Calculated properties

At the PBE+D3(BJ) level, SnCsBr2I in Amm2 shows a calculated smallest direct gap of 0.300 eV. Measurements on SnCsBr2I (alloy, Pm-3m) find a band gap of 1.65 eV (optical absorption onset).
According to HSEsol, TeMoO6 in P4/mbm has a calculated smallest direct gap of 1.308 eV.
According to GGA-PBEsol, InNaI2O6 in Pc (+0.75% isotropic strain within the (001) plane) has a calculated smallest direct gap of 1.132 eV.
At the GGA-PBEsol level, Ba2Zn3As2O2 in I4/mmm (on the lattice of Sr2Zn3As2O2) (remark: doubtful: the gap is so narrow that the bands may be crossed or inverted) shows a calculated smallest direct gap of 0.245 eV.
According to TASK, Mg4S3Te in Cm has a calculated smallest direct gap of 4.171 eV.
According to GW (G₀W₀@PBE), wurtzite AlAs in P63mc (-3% biaxial strain parallel to (10-10), zero out-of-plane strain) has a calculated smallest direct gap of 2.535 eV. Experimentally, unstrained AlAs (F-43m) has a smallest direct gap of 3.02 eV (298 K, at zone centre).
At the GGA-PBEsol level, NaCl (in the NaBr lattice) shows a calculated smallest direct gap of 4.443 eV. Experimentally, unstrained NaCl (rock salt, Fm-3m) has a band gap of 8.75 eV (mostly low-temperature values).
According to GGA-PBEsol, ScInN2 in R-3m (+4.5% uniaxial strain along [1-100], other dimensions held) has a calculated smallest direct gap of 1.944 eV.
According to r²SCAN, Cd4SSe3 in Pm has a calculated smallest direct gap of 1.185 eV.
According to r²SCAN, a sheet of Ta2PdS5 (in the PdTa2Se5 lattice) has a calculated smallest direct gap of 0.608 eV.
According to revPBE, LaNaS2 in R-3m has a calculated smallest direct gap of 2.996 eV.
According to GW (G₀W₀@PBE), trigonal Mg3Sb2 has a calculated smallest direct gap of 1.689 eV.